Computed values

At the EAM (force field) level, Co₂PtNi₅ (space group P4/mmm) (remark: without LO-TO splitting) shows an ω_max(Γ) of 306 cm^-1. According to PET-OMat-S (machine-learned potential), FeCoNi₆ (space group R3̄m) (remark: without LO-TO splitting) has an ω_max(Γ) of 257 cm^-1. According to RPBE, In₂GaAsSb₂ (space group P3m1) (under 4.5 GPa) (remark: without LO-TO splitting) has an ω_max(Γ) of 218 cm^-1. According to DFT-LDA, titanium orthosilicate (space group Cmmm) ((001)-plane biaxial strain: -3%) (remark: without LO-TO splitting) has an ω_max(Γ) of 935 cm^-1. According to MACE-MPA-0 (machine-learned potential), Cu₇Zn (space group P2/m) (remark: without LO-TO splitting) has an ω_max(Γ) of 233 cm^-1. At the DFT (r2SCAN) level, AgIn (space group P6̄m2) ([112̄0] axis strained uniaxially by +0.75%) (remark: without LO-TO splitting) shows an ω_max(Γ) of 148 cm^-1. According to DFT (PBEsol), LaLi2Al3 (space group P6/mmm) (remark: without LO-TO splitting) has an ω_max(Γ) of 492 cm^-1. According to revPBE, A-type Y2O3 (space group P-3m1) (remark: without LO-TO splitting) has an ω_max(Γ) of 472 cm^-1. Measurements on Y2O3 (Ia-3) find a highest zone-centre phonon of 592 cm⁻¹ (powder, Raman).